r2SCAN predicts that Y₈C₃OS₃ (R3̄m) has a small-sphere absorption in water over the 400–700 nm range of 17 μm²/μm³ and a small-sphere absorption in water over the 700–1350 nm range of 13 μm²/μm³. r2SCAN+rVV10 gives RaYAgS3 (C2/m) a number of 4d electrons per silver atom in filled states of 9.9, a silver 4d band centre (filled states only, valence band top at zero) of -3.22 eV, a number of 4d electrons per yttrium atom in filled states of 1.8, a number of 3p electrons per sulfur atom in filled states of 5.1 and a sulfur 3p band centre (filled states only, valence band top at zero) of -2.42 eV. r2SCAN+rVV10 gives FeGeOTe (Pbcm) a net magnetization of 0.0 μ_B/atom. As measured, Ga4Bi2O9 (Pbam) has a band gap of 2.75 eV (powder). GW (G₀W₀@r2SCAN) predicts that mullite-type Ga₄Bi₂O₉ has a calculated E_g^dir of 4.83 eV, a renormalisation factor Z at the valence-band maximum of 0.78, a quasiparticle weight at the conduction band minimum of 0.83, a calculated energy gap including spin-orbit interaction of 4.66 eV and a calculated spin-orbit-corrected direct band-gap energy of 4.68 eV. r2SCAN+U gives Pu₃AlRb₂O₁₂ (C2/m) a d_NN(Al–O) of 1.86 Å, a d_NN(Pu–O) of 1.88 Å and a d_NN(Rb–O) of 3.19 Å. r2SCAN+rVV10 predicts that C17H15N7O (P-1) has a principal component of the electric field gradient at the oxygen site of -15.2 ×10²¹ V/m², an electric field gradient asymmetry η at the oxygen nucleus of 0.26, a magnitude of C_Q(O) of 9.41 MHz and a frequency of the uppermost O NQR line of 2.78 MHz. In experiments on ZnTiO3 (R-3), the band gap is 3.06 eV. r2SCAN predicts that LiNbO3-type ZnTiO3 (R3c) has a bandgap (r2SCAN, SOC not included) of 3.28 eV. r2SCAN predicts that the 189Os Mössbauer spectrum of CeOsSi3 (I4mm) has an isomer shift δ at the Os site referred to the iridium-189 source of -0.48 mm/s. r2SCAN predicts that RaBPO₅ (P3₂21) has a mean atoms-in-molecules (AIM) charge on Ra of 1.74 e, a mean atoms-in-molecules (AIM) charge on B of 2.45 e, a mean atoms-in-molecules (AIM) charge on P of 3.87 e and a mean atoms-in-molecules (AIM) charge on O of -1.61 e. HSE06 gives C₁₁H₁₃NO (P2₁) a calculated band gap of 4.7 eV. r2SCAN+rVV10 predicts that C7H5BF2O3 (P21/c) has a calculated band gap of 2.6 eV. r2SCAN gives Al₂CuFe (Fm3̄m) a reflectivity (450 nm) of 47 %, a reflectivity (550 nm) of 59 %, a reflectivity (633 nm) of 62 % and a reflectivity (650 nm) of 61 %. r2SCAN+rVV10 predicts that BeCdTe₂ (Pna2₁) has a DOS effective mass m_d* of the conduction band of 1.2 mₑ, a 300 K effective density of conduction-band states N_C of 3.2e+19 cm^-3, an E_CB2 − E_CB1 of 0.01 eV, a hole mass of 0.67 mₑ, a m_dh* of 0.87 mₑ and an effective density of states in the valence band at room temperature of 2.1e+19 cm^-3. r2SCAN gives the 237Np Mössbauer spectrum of TlAgNpS3 (Cmcm) a chemical isomer shift of neptunium with respect to NpAl₂ of 1 mm/s. r2SCAN+U gives Pu₃AgK₂O₁₂ (R3̄m) a principal component of the electric field gradient at the potassium site of 0.31 ×10²¹ V/m², an electric field gradient asymmetry η at the potassium nucleus of 0.00, a magnitude of C_Q(K) of 0.458 MHz, a frequency of the uppermost K NQR line of 0.229 MHz, a principal component of the electric field gradient at the silver site of 0.188 ×10²¹ V/m² and an electric field gradient asymmetry η at the silver nucleus of 0.04. r2SCAN gives Rh₃TiHf₂ (Immm) a bulk resistivity times mean free path along the axis where the product is largest of 33.7 ×10⁻¹⁶ Ω m². r2SCAN gives RhLiF₆ (R3̄) a principal component of the electric field gradient at the lithium site of -0.049 ×10²¹ V/m², an electric field gradient asymmetry η at the lithium nucleus of 0.82, a magnitude of C_Q(Li) of 0.047 MHz, a frequency of the uppermost Li NQR line of 0.026 MHz, a principal component of the electric field gradient at the rhodium site of 23.3 ×10²¹ V/m² and an electric field gradient asymmetry η at the rhodium nucleus of 0.29. r2SCAN predicts that TaPd2Au2 (C2/m) has an imaginary part of the dielectric constant due to interband transitions at 3 eV of 22 and an imaginary part of the dielectric constant due to interband transitions at 5 eV of 8.0. r2SCAN predicts that ZnTi₂ (Cmcm) has a bulk resistivity times mean free path along the axis where the product is largest of 55.8 ×10⁻¹⁶ Ω m². r2SCAN gives RbKGa2F8 (I-4) a splitting of the top two valence bands of 0.00 eV. r2SCAN+rVV10 gives SbPF₆ (Pm) a formation energy from the elements of -2.5 eV atom⁻¹. r2SCAN+rVV10 predicts that CuNd₂CsSe₄ (Cmcm) has an electron mass parallel to the a-axis of 0.28 mₑ, an effective mass of electrons along the crystallographic b axis of 0.94 mₑ and a m_e* along c of 1.7 mₑ. r2SCAN gives AuAgHf₂ (P4mm) an unscreened free-electron (Drude) plasma energy of 4.26 eV, an unscreened plasma energy (minimum over polarisation directions) of 3.65 eV, a lowest plasmon energy of 13.10 eV, a solar absorptance at zero transmittance of 47 %, a daylight transmission at 10 nm thickness of 20 % and a hyperbolic bandwidth of 0.00 eV. r2SCAN gives RhRuCr₂ (Cm) a magnetization of 0.036 T and a spin polarization P at the Fermi energy of -3 %.